{"formula": "Ca5VO6", "sg": "C2/m, monoclinic", "case": "+1% strain applied along the [010] axis", "xc": "HSE06", "remark": "not the ground state", "lattice constant a [Å]": 5.759, "lattice constant b [Å]": 10.10, "lattice constant c [Å]": 5.750, "density [g/cm³]": 3.661, "mean distance to the nearest neighbour [Å]": 2.311, "shortest distance from V to its first shell of neighbours [Å]": 2.268}
{"formula": "C4O6", "sg": "P21/c, monoclinic", "case": "P = 2 GPa", "xc": "r2SCAN+D3(BJ)", "lattice constant a [Å]": 4.563, "lattice constant b [Å]": 5.583, "lattice constant c [Å]": 8.777, "density [g/cm³]": 2.375, "mean distance to the nearest neighbour [Å]": 1.277, "shortest distance from O to its first shell of neighbours [Å]": 1.188}
{"formula": "CaMo2O4", "sg": "I41/amd, tetragonal", "xc": "HSE06", "lattice constant a [Å]": 6.816, "lattice constant c [Å]": 7.322, "density [g/cm³]": 5.779, "mean distance to the nearest neighbour [Å]": 2.138, "shortest distance from Mo to its first shell of neighbours [Å]": 2.120, "longest distance from Mo to its first shell of neighbours [Å]": 2.135}
{"formula": "RbLi2SbBr6", "sg": "R-3, rhombohedral", "xc": "r2SCAN", "lattice constant a [Å]": 6.941, "lattice constant c [Å]": 24.88, "density [g/cm³]": 3.361, "mean distance to the nearest neighbour [Å]": 2.810}
{"formula": "tantalum digermanide (TaGe2)", "sg": "Fddd, orthorhombic", "experimental value": "TaGe2 (CrSi2 type, P6222): density 11.392 g/cm³ (X-ray density)", "xc": "r2SCAN", "lattice constant a [Å]": 4.968, "lattice constant b [Å]": 8.812, "lattice constant c [Å]": 8.874, "density [g/cm³]": 11.15, "mean distance to the nearest neighbour [Å]": 2.612}
{"formula": "Pb4SnTe5", "sg": "C2/m, monoclinic", "xc": "HSE06", "lattice constant a [Å]": 15.22, "lattice constant b [Å]": 4.583, "lattice constant c [Å]": 11.24, "density [g/cm³]": 7.721, "mean distance to the nearest neighbour [Å]": 3.223, "β of the conventional cell [°]": 119.5}
{"formula": "NbPt", "sg": "Amm2, orthorhombic", "case": "-0.5% strain applied along the [001] axis", "xc": "r2SCAN", "lattice constant a [Å]": 4.678, "lattice constant b [Å]": 8.341, "lattice constant c [Å]": 5.091, "density [g/cm³]": 14.44, "mean distance to the nearest neighbour [Å]": 2.722, "shortest distance from Nb to its first shell of neighbours [Å]": 2.696}
{"formula": "Ga6PAs4Sb", "sg": "Pmm2, orthorhombic", "xc": "r2SCAN", "lattice constant a [Å]": 4.038, "lattice constant b [Å]": 4.038, "lattice constant c [Å]": 17.11, "density [g/cm³]": 5.181, "mean distance to the nearest neighbour [Å]": 2.458}
{"formula": "Ba4SbSe2Br", "sg": "I4/mmm", "xc": "r2SCAN", "lattice constant a [Å]": 6.792, "lattice constant c [Å]": 13.64, "density [g/cm³]": 4.796, "mean distance to the nearest neighbour [Å]": 3.377, "mean distance from Ba to its 6 nearest neighbours [Å]": 3.401}
{"formula": "TiCrRu5Ir", "sg": "Amm2", "xc": "r2SCAN", "lattice constant a [Å]": 3.768, "lattice constant b [Å]": 7.621, "lattice constant c [Å]": 7.600, "density [g/cm³]": 12.13, "mean distance to the nearest neighbour [Å]": 2.596, "shortest distance from Cr to its first shell of neighbours [Å]": 2.556}
{"formula": "SrLuCuSe3", "sg": "Cmcm, orthorhombic", "experimental value": "a = 4.05, b = 13.457, c = 10.402 Å (on the paper's own axes)", "xc": "HSE06", "lattice constant a [Å]": 4.061, "lattice constant b [Å]": 13.54, "lattice constant c [Å]": 10.47, "density [g/cm³]": 6.496, "mean distance to the nearest neighbour [Å]": 2.631, "mean distance from Se to its nearest neighbour [Å]": 2.466}
{"formula": "AsOF", "sg": "P21, monoclinic", "xc": "rVV10", "remark": "doubtful", "lattice constant a [Å]": 4.000}
{"formula": "InTeS", "sg": "Cmcm, orthorhombic", "case": "P = 3 GPa", "xc": "PBEsol", "remark": "doubtful: the k-mesh, or the interpolation on it, may be too coarse", "lattice constant a [Å]": 3.833, "lattice constant b [Å]": 13.38, "lattice constant c [Å]": 5.646, "mean distance to the nearest neighbour [Å]": 2.651, "shortest distance from Te to its first shell of neighbours [Å]": 2.837, "longest distance from Te to its first shell of neighbours [Å]": 2.947}
{"formula": "TaIrRhZn", "sg": "I-4m2, tetragonal", "case": "-0.75% strain applied along the [001] axis", "xc": "r2SCAN", "lattice constant a [Å]": 4.115, "lattice constant c [Å]": 6.920, "density [g/cm³]": 15.35, "mean distance to the nearest neighbour [Å]": 2.688, "shortest distance from Rh to its first shell of neighbours [Å]": 2.688, "longest distance from Rh to its first shell of neighbours [Å]": 2.910}
{"formula": "TiSnPtS6", "sg": "R3, rhombohedral", "case": "+1.2% (0001) biaxial strain", "xc": "r2SCAN+D3(BJ)", "lattice constant a [Å]": 6.198, "lattice constant c [Å]": 17.06, "density [g/cm³]": 4.862, "mean distance to the nearest neighbour [Å]": 2.417, "shortest distance from S to its first shell of neighbours [Å]": 2.395, "strain normal to the (0001) plane [%]": -1.216}
{"formula": "FeRh2In", "sg": "R-3m, rhombohedral", "case": "+1% (0001) biaxial strain", "xc": "r2SCAN", "remark": "not the ground state", "lattice constant a [Å]": 4.428, "lattice constant c [Å]": 10.69, "density [g/cm³]": 10.34, "mean distance to the nearest neighbour [Å]": 2.670, "shortest distance from In to its first shell of neighbours [Å]": 2.673, "longest distance from In to its first shell of neighbours [Å]": 2.707}